Calculated properties

| compound | symmetry | case | functional | result | experiment |
|---|---|---|---|---|---|
| orthorhombic HfCuTlTe3 | No. 63 | - | r²SCAN+rVV10 | density 8.28 g cm⁻³; formation energy ΔE_cp relative to the most competing phases -6 meV atom⁻¹; E_coh per atom 4.07 eV/atom | - |
| trigonal HfBaCl6 | No. 163 | - | r²SCAN+rVV10 | net magnetization 0.0 μB/atom | - |
| tetragonal IrNa2P | No. 129 | - | r²SCAN | volume 23 Å³ per atom | - |
| Li2ScNbSn2 | P-3m1 | - | r²SCAN | G 62 GPa; Young's modulus of elasticity 147 GPa | - |
| tetragonal Mo3Na2O9 | No. 123 | - | r²SCAN | net magnetization 0.0 μB/atom | - |
| tetragonal iron(II) oxide (FeO) | No. 142 | - | r²SCAN+U | density 4.96 g cm⁻³; formation energy ΔE_cp relative to the most competing phases 63 meV atom⁻¹ | FeO (wüstite, Fm-3m): density 5.7 g/cm³ |
| tetragonal Rh4CaLi2Ge2 | No. 139 | - | r²SCAN | ΔH_f -0.5 eV/atom | - |
| triclinic Cr3Ag2K2O11 | No. 1 | spin polarization neglected | r²SCAN+U | ΔH_f -1.6 eV/atom | - |
| tetragonal MnNaAs | No. 129 | - | HSE | volume 21 Å³ per atom | volume 20.87 Å³/atom (diffraction) |
| NaSrCu2F7 | C2/c | - | r²SCAN | volume 13 Å³ per atom | - |
| monoclinic FeMn2VP4 | No. 9 | - | r²SCAN | density 5.69 g cm⁻³; formation energy ΔE_cp relative to the most competing phases 59 meV atom⁻¹; E_coh per atom 4.23 eV/atom; density of states at the Fermi level 0.28 per eV per atom | - |
| tetragonal GaMnRb2O4 | No. 82 | - | GGA-PBE | ΔH_f -1.6 eV/atom | - |
| tetragonal Yb2Rb3H7 | No. 139 | - | GGA-PBE | net magnetization 0.0 μB/atom | - |
| Cd2SnSe4 | P2221 | - | r²SCAN+rVV10 | net magnetization 0.0 μB/atom | - |
| orthorhombic ZnYCsTe2S | No. 63 | - | r²SCAN | net magnetization 0.0 μB/atom | - |
| Y6CoInSi | Immm | - | r²SCAN | volume 26 Å³ per atom | - |
| hexagonal RbCs2As | No. 194 | - | r²SCAN+rVV10 | density 3.95 g cm⁻³; formation energy ΔE_cp relative to the most competing phases -2 meV atom⁻¹; E_coh per atom 1.82 eV/atom | - |
| monoclinic lithium nickel oxide (LiNiO2) | No. 13 | - | r²SCAN+U | volume 8 Å³ per atom | - |
| hexagonal Re2C | No. 194 | - | r²SCAN | density 18.48 g cm⁻³; E_coh per atom 7.65 eV/atom; density of states at the Fermi level 0.24 per eV per atom | - |
| orthorhombic NiVNb | No. 63 | - | GGA-PBE | ΔH_f -0.2 eV/atom | - |
| monoclinic Gd2BaF8 | No. 12 | - | r²SCAN | ΔH_f -4.4 eV/atom | - |
| GdCu2Si2 | I4/mmm | - | GGA-PBE | calculated energy gap 0.0 eV | - |
| monoclinic CrRbI3 | No. 14 | - | r²SCAN+rVV10 | density 4.68 g cm⁻³; formation energy ΔE_cp relative to the most competing phases -8 meV atom⁻¹; E_coh per atom 2.84 eV/atom | - |
| wurtzite manganese(II) oxide | No. 186 | - | r²SCAN+rVV10 | volume 13 Å³ per atom | volume 13.26 Å³/atom (diffraction) |
| triclinic EuBe2B2O6 | No. 2 | - | r²SCAN+U, with Eu²⁺ and U = 5 eV | energy position of the first unoccupied 4f state from r²SCAN+U 13.1 eV; highest filled 4f level in r2SCAN+U 2.5 eV | - |
| trigonal CoKO2 | No. 152 | - | r²SCAN+U | net magnetization 0.0 μB/atom | - |
| rhombohedral Hf2LuNaO6 | No. 146 | gap: HSE06 | the Bethe-Salpeter equation (on r²SCAN's bands, from HSE06's gap) | excitation energy of the lowest bright exciton (using the HSE06 band gap) 5.61 eV | - |
| orthorhombic Ir3La2Si5 | No. 72 | - | r²SCAN | density 9.39 g cm⁻³; formation energy ΔE_cp relative to the most competing phases -9 meV atom⁻¹; E_coh per atom 6.28 eV/atom; density of states at the Fermi level 0.36 per eV per atom | - |
| hexagonal HgKSb | No. 194 | - | r²SCAN | volume 35 Å³ per atom | - |
| CsICl2 | Pa-3 | - | r²SCAN+rVV10 | mean sound velocity (Debye average) 0.90 km s⁻¹; highest acoustic velocity v_max over all propagation directions 2.22 km s⁻¹; speed of the slowest acoustic mode in its slowest direction 0.47 km s⁻¹; polycrystalline acoustic impedance 7.2 MRayl; κ_min (Cahill, 300 K) 0.18 W/m·K | - |
| Cs3Sb | P63/m | - | r²SCAN+rVV10 | ΔH_f -0.5 eV/atom | - |
| rhombohedral Th3Lu2C | No. 166 | - | r²SCAN | bulk elastic modulus 62 GPa | - |